With r2SCAN+D3(BJ)-ATM, we obtain for BaTiO3 (barium metatitanate) in C2/c a volume of 18 Å³ per atom. In experiments on BaTiO3 (R3m), the volume is 12.83 Å³/atom (diffraction).
Calculations on the (101) surface plane of Hf5RhSb2 in I4/mcm (7.3 Å thick film) with HSE06 yield a work function of 3.7 eV.
With HSE06, we obtain for CsSnS3 in P-1 a computed smallest direct gap of 2.947 eV. Experiment gives it a band gap of 2.44 eV (triclinic).
With r2SCAN+rVV10, we obtain for AlB4P3Sb2 in R3m a density of 4.240 g/cm³, a mean distance to the nearest neighbour of 2.062 Å and a mean distance from Al to its 3 nearest neighbours of 2.263 Å.
With vdW-DF, we obtain for palladium at the aluminum position (Pd_Al) in Rh2O3(II)-type aluminum(III) oxide (sublattice concentration 1/16) a net spin moment of the cell of 1 μB and a largest spin moment on one atom of 0.545 μB.
Calculations on silver at the iridium position (Ag_Ir) (site 1 of 4) in ScTi2Ir9 in P4/mmm (11.1% Ag-doped) with LDA yield a density of states within about 0.4 eV of the Fermi level of 0.793 states/eV per atom.
Calculations on fluorine at the nitrogen position (F_N) in V3Ga2N in P4132 (sublattice concentration 1/4) with PBEsol+DMFT yield a largest lasting moment of a d shell in the paramagnet of 0.302 μB and a largest instantaneous moment of a d shell of 1.880 μB.
Calculations on the (100) surface plane of La4HfAs5 in I4 (18.8 Å thick film) with r2SCAN yield a computed band gap of 0.0 eV.
With SevenNet-0 (machine-learned potential), we obtain for the (010) surface plane of Pb3CdSSe3 in Cm (8.4 Å thick film) a surface energy of 0.2 J/m².
Calculations on Pd2NiTe4 in C2/m with r2SCAN yield a lattice constant a of 12.90 Å, a lattice constant b of 4.113 Å, a lattice constant c of 6.971 Å, a density of 8.328 g/cm³, a mean distance to the nearest neighbour of 2.676 Å and a β of the conventional cell of 122.6 °.
With r2SCAN, we obtain for scandium at the titanium position (Sc_Ti) (site 1 of 3) in Ti3Ta4NbC4 in P3m1 (8.33% Sc-doped) a density of states within about 0.4 eV of the Fermi level of 0.606 states/eV per atom.
Calculations on a neutral missing indium atom (V_In) (site 1 of 4) in ordered In0.8Al0.2P0.4As0.6 in Cm (pure-element reservoirs, 30-atom supercell) with r2SCAN (remark: doubtful) yield a formation energy of 4.4 eV.
With PBEsol, we obtain for selenium at the fluorine position (Se_F) (3-fold site) in KH4F5 in I41/a (sublattice concentration 1/20) a lattice constant a of 6.415 Å and a mean distance from the doped site to its nearest neighbour of 1.487 Å.
With HSE06, we obtain for RbCrF6 in R-3 a largest spin moment on one atom of 1.042 μB.
With r2SCAN, we obtain for the (001) surface plane of MnGaSn in I4/mmm (18.3 Å thick film) a density of states within about 0.2 eV of the Fermi level of 0.454 states/eV per atom, a spin polarisation near the Fermi level of -23.76 % and a largest spin moment on one atom of 3.813 μB.
Calculations on a (10-11)-oriented slab of Ba4Au3 (around 9 Å in thickness) with HSE06 yield a density of states within about 0.2 eV of the Fermi level of 0.816 states/eV per atom.
Calculations on Co2Ni3 in R-3m with PET-OMat-S (machine-learned potential) yield a shear modulus (Hill average) of 98.05 GPa, a Young's modulus (Hill average) of 251.5 GPa, an elastic constant C11 of 356.9 GPa, an elastic constant C12 of 130.0 GPa, an elastic constant C13 of 95.38 GPa and an elastic constant C33 of 379.4 GPa. As measured, Co0.4Ni0.6 (alloy, Fm-3m) has a Young's modulus of 199.07 GPa (film, electrodeposited).
Calculations on a neutral molybdenum-on-tungsten antisite (Mo_W) (next to 4 Mo and 4 W) in ordered W0.75Mo0.25 in Fm-3m (32-atom supercell) with r2SCAN yield a mean outward shift of the defect site's first shell of neighbours of -0.002 Å and a largest shift of a host atom of 0.003 Å.
With PBEsol, we obtain for post-perovskite calcium iridate a volume of 11 Å³ per atom. Experiment gives it a volume of 11.31 Å³/atom (205 K, diffraction).
With PET-OMAD-S+D3(BJ) (machine-learned potential), we obtain for ZrH2S2 in C2/m a volume of 17 Å³ per atom.
With HSE06, we obtain for a neutral B interstitial in Ca2AgN in Cmcm (32-atom cell, from the pure elements) (remark: doubtful: it includes the strain energy of another functional's geometry) a formation energy of 0.5 eV.
Calculations on the (11-20) surface plane of PdPbF6 in R-3m (3.7 Å thick film) with HSE06 yield an ionization energy of 9.4 eV.
Calculations on the (110) surface plane of SrMg2Y in P4/mmm (8.4 Å thick film) with HSE06 yield a density of states within about 0.2 eV of the Fermi level of 1.133 states/eV per atom.
With TASK, we obtain for bromine at the oxygen position (Br_O) (6-fold site) in CsNaTiO3 in Cmcm (sublattice concentration 1/24) a net spin moment of the cell of 1 μB and a largest spin moment on one atom of 0.829 μB.
With PET-OMat-S (machine-learned potential), we obtain for the (110) surface plane of Ti4Ru5Sn in P4/mmm (8.7 Å thick film) a surface energy of 2.1 J/m².
Calculations on the (11-20) surface plane of BaCu2Se2 in P-3m1 (8.3 Å thick film) with PBEsol yield an ionization energy of 3.5 eV.
With r2SCAN, we obtain for the (010) surface of FeRhS4 in P21/c (5.5 Å film) a density of states within about 0.2 eV of the Fermi level of 0.552 states/eV per atom.
Calculations on MnGeTe3 in R-3 with r2SCAN+rVV10 yield a density of states within about 0.2 eV of the Fermi level of 0.368 states/eV per atom, a spin polarisation near the Fermi level of 99.79 % and a largest spin moment on one atom of 4.239 μB.
Calculations on ordered Hf0.5Zr0.25Ti0.25S2 in Pm with HSE06+D3 yield a lattice constant a of 8.586 Å, a lattice constant b of 3.576 Å, a lattice constant c of 8.619 Å, a density of 4.725 g/cm³, a mean distance to the nearest neighbour of 2.485 Å and a β of the conventional cell of 91.98 °.
Calculations on zirconium at the hafnium position (Zr_Hf) in HfRuPdGa in I-4m2 (sublattice concentration 1/8) with PBEsol yield a density of states within about 0.4 eV of the Fermi level of 0.313 states/eV per atom.
Calculations on Ag4Hg2SeSI4 in Cm with HSE06 yield a computed band gap of 2.3 eV.
Calculations on the (001) surface plane of Nb2NiGe2 in C2/m (8.2 Å thick film) with vdW-DF3-opt1 (remark: doubtful: it includes the strain energy of another functional's geometry) yield a surface energy of 2.1 J/m².